First-principles data

Compound & Space group & Case & Method & Remark & Result & measured \\
\hline
K1 La1 Se1 Te1 & No. 160 & - & BLYP & - & lowest optical phonon frequency at Γ (imaginary shown as negative) 74.81 cm-1 & - \\
ScMn6Al2Ge4 & P-6m2 & spins alternating (10-11) planes & TASK & - & net spin moment 0.00 μ_B/atom & - \\
uranium iridium germanide (UIrGe$_{2}$) & No. 71 & - & r²SCAN & doubtful & volume per atom 19.3 Å^3/atom & - \\
intermetallic Pd$_{4}$AuCuSn$_{2}$ & No. 47 & -4.5% biaxial strain in the (001) plane & r²SCAN & - & electronic density of states near the Fermi level (within about 0.2 eV) 0.463 states/eV per atom; total energy per atom referenced to zero strain 40.86 meV/atom; half-trace of the in-plane stress tensor (compression negative) -9.858 GPa & - \\
Ge1 Si1 Ta4 V6 & No. 164 & -1% biaxial strain in the (0001) plane & WC & - & electronic density of states near the Fermi level (within about 0.4 eV) 1.015 states/eV per atom & - \\
Al2 As1 P1 & No. 166 & - & SCAN+rVV10 & - & harmonic average of the effective mass of holes over crystal directions 0.201 m0 & - \\
intermetallic MoRh$_{2}$Al$_{3}$ & No. 123 & - & PET-OMat-S (machine-learned potential) & - & volume per atom 14.1 Å^3/atom & - \\
nickeline (NiAs) & P63/mmc & +0.75% biaxial strain in the (0001) plane & r²SCAN & - & volume per atom 14.2 Å^3/atom & unstrained NiAs (P63/mmc): volume = 14.07 Å³/atom (diffraction) \\
cesium copper iridium bromide (Cs$_{2}$CuIrBr$_{6}$) & No. 225 & - & r²SCAN & - & ρ$_{calc}$ 5.765 g/cm^3; mean nearest-neighbour distance 2.796 Å; a-axis length 10.49 Å; average of the 2 shortest interatomic distances from the Br site 2.622 Å & - \\
C10H12N2O4 & P-1 & - & DD-r2SCANH & - & calculated direct band gap 6.850 eV & - \\
N1 Te1 & No. 63 & started as Cmcm & LDA & - & electronic density of states near the Fermi level (within about 0.4 eV) 0.236 states/eV per atom; Hill shear modulus 19.18 GPa; Hill-averaged Young's modulus 50.92 GPa; VRH Poisson's ratio 0.328 & - \\
Pt3 Se7 Te1 Zr1 & No. 156 & at 1.5 GPa & r2SCAN+D3(BJ) & - & volume change -4.346 % & - \\